Calculations on Cu substituting for Ag in Ag (Fm-3m) (1 in 27) with PBEsol (remark: doubtful) yield a DOS near E$_F$ (about ±0.4 eV) of 0.324 states/eV per atom.
With r2SCAN, we obtain for a neutral B interstitial in RuB2 (Pmmn) (24-atom cell) a DOS near E$_F$ (about ±0.4 eV) of 0.258 states/eV per atom.
Calculations on a vanadium atom occupying a Ti lattice site (site 1 of 3) in trigonal Ti$_3$Ta$_3$Al$_2$C$_4$ (P3m1) (V doping level: 11.1%) with r2SCAN yield a DOS near E$_F$ (about ±0.4 eV) of 0.363 states/eV per atom.
With TPSS, we obtain for Cl$_\text{S}$ (site 1 of 2) in trigonal Pt$_4$S$_2$Se$_3$Te$_3$ (P3m1) (Cl doping level: 25%) a DOS near E$_F$ (about ±0.4 eV) of 0.379 states/eV per atom.
Calculations on V$_\text{Ni}^{×}$ in skutterudite nickel triphosphide (32-atom simulation cell) with LDA yield a DOS near E$_F$ (about ±0.4 eV) of 0.370 states/eV per atom.
Calculations on Bi substituting for Te (next to 3 Cd and 3 Mg) in CdMg4SeTe4 (R-3m) (1 in 12) with LDA yield a DOS near E$_F$ (about ±0.4 eV) of 0.201 states/eV per atom.
Calculations on monoclinic Li$_8$In$_4$AlGaAs$_2$ (C2/m) with PBE+D3(BJ) yield a DOS near E$_F$ (about ±0.4 eV) of 0.291 states/eV per atom.
With PBEsol, we obtain for P substituting for C in TaNbCN (P-6) (16.7% P) a DOS near E$_F$ (about ±0.4 eV) of 0.326 states/eV per atom.
Calculations on hexagonal W$_3$Ti$_2$SiC$_6$ (P$\bar{6}$2m) with PBEsol yield a DOS near E$_F$ (about ±0.4 eV) of 0.367 states/eV per atom.
With PBE, we obtain for Pd$_\text{Cu}$ (16-fold site) in cubic LuCu$_5$ (F$\bar{4}$3m) (substitution level 1/20) a DOS near E$_F$ (about ±0.4 eV) of 0.494 states/eV per atom.
With PBEsol, we obtain for C$_\text{i}^{×}$ in rhombohedral MgAg (R$\bar{3}$m) (32-atom simulation cell) a DOS near E$_F$ (about ±0.4 eV) of 0.303 states/eV per atom.
With r2SCAN, we obtain for rhombohedral NbTi$_3$C$_4$ (R$\bar{3}$m) a DOS near E$_F$ (about ±0.4 eV) of 0.230 states/eV per atom.
Calculations on hexagonal Zr$_4$AlPb (P$\bar{6}$m2) with PBE yield a DOS near E$_F$ (about ±0.4 eV) of 0.742 states/eV per atom.
Calculations on rocksalt tantalum carbide with PW91 (remark: doubtful) yield a DOS near E$_F$ (about ±0.4 eV) of 0.302 states/eV per atom.
With PBE, we obtain for RuO2 (P42/mnm) a DOS near E$_F$ (about ±0.4 eV) of 0.629 states/eV per atom.
With LDA, we obtain for δ-MoN (P63mc) a DOS near E$_F$ (about ±0.4 eV) of 0.395 states/eV per atom.
Calculations on trigonal NbSi$_3$C$_4$ (P3m1) with PBEsol yield a DOS near E$_F$ (about ±0.4 eV) of 0.315 states/eV per atom.
With TPSS, we obtain for trigonal GeSi$_2$C$_2$Sn (P3m1) a DOS near E$_F$ (about ±0.4 eV) of 0.123 states/eV per atom.
Calculations on a neutral C vacancy (site 1 of 3) in WMo4C5 (Amm2) (30-atom cell) with optB88-vdW yield a DOS near E$_F$ (about ±0.4 eV) of 0.288 states/eV per atom.
With PBEsol, we obtain for Ga$_\text{Pt}$ in orthorhombic PtPdSi$_2$ (Pmc2$_1$) (substitution level 1/8) a DOS near E$_F$ (about ±0.4 eV) of 0.289 states/eV per atom.
Calculations on C substituting for N (site 2 of 3) in Ti5NbN6 (P-3m1) (16.7% C) with PBE yield a DOS near E$_F$ (about ±0.4 eV) of 0.404 states/eV per atom.
With SCAN, we obtain for Sb$_\text{Se}$ in trigonal MoReS$_3$Se (P3m1) (biaxial ε$_∥$ = -3% on (0001), doping level 1/4) a DOS near E$_F$ (about ±0.4 eV) of 0.214 states/eV per atom.
With PBEsol, we obtain for Ru$_\text{Co}$ (8-fold site) in tetragonal Fe$_5$Co$_4$Pd (P4/mmm) (Ru doping level: 12.5%) a DOS near E$_F$ (about ±0.4 eV) of 0.940 states/eV per atom, a spin polarization around the Fermi energy of -49.77 %, a total magnetization of the cell of 41.64 μ_B and a maximum local spin moment of 2.853 μ_B.
With PBEsol, we obtain for N$_\text{C}$ (site 3 of 4) in monoclinic Si$_5$C$_4$Ge (Cm) (substitution level 1/12) a DOS near E$_F$ (about ±0.4 eV) of 0.136 states/eV per atom.
With r2SCAN, we obtain for rocksalt titanium carbide a DOS near E$_F$ (about ±0.4 eV) of 0.138 states/eV per atom.
Calculations on LaMnSi2 (Cmcm) with PBEsol yield a DOS near E$_F$ (about ±0.4 eV) of 0.532 states/eV per atom, a spin polarization around the Fermi energy of -23.66 % and a maximum local spin moment of 1.766 μ_B. Experiment gives it an ordered moment of 2.07 μB (for Mn, 2 K, neutron powder diffraction).
Calculations on TiWAl6 (C2/m) with BLYP yield a DOS near E$_F$ (about ±0.4 eV) of 0.286 states/eV per atom.
Calculations on tetragonal ZrSiO (P4/nmm) with PBE yield a DOS near E$_F$ (about ±0.4 eV) of 0.201 states/eV per atom.
With r2SCAN, we obtain for Sn substituting for Ti (site 1 of 2) in Zr2Ti3N5 (R-3m) (1 in 12) a DOS near E$_F$ (about ±0.4 eV) of 0.400 states/eV per atom.
Calculations on In$_\text{Ga}$ in hexagonal Ti$_2$Ga (P6$_3$/mmc) (substitution level 1/12) with r2SCAN yield a DOS near E$_F$ (about ±0.4 eV) of 0.980 states/eV per atom.
Calculations on V$_\text{Te}^{×}$ in trigonal NiTeSe (P3m1) (27-atom simulation cell) with optB88-vdW yield a DOS near E$_F$ (about ±0.4 eV) of 0.551 states/eV per atom.
With vdW-DF2, we obtain for V$_\text{W}^{×}$ in tetragonal WRuO$_4$ (P$\bar{4}$2$_1$m) (24-atom simulation cell) a DOS near E$_F$ (about ±0.4 eV) of 0.343 states/eV per atom.